Benchmark for KPrP4O12 (P21)

Volume. Calculations give 13.94 Å³/atom with r²SCAN. In the lab it is 13.73 Å³/atom (296 K, diffraction).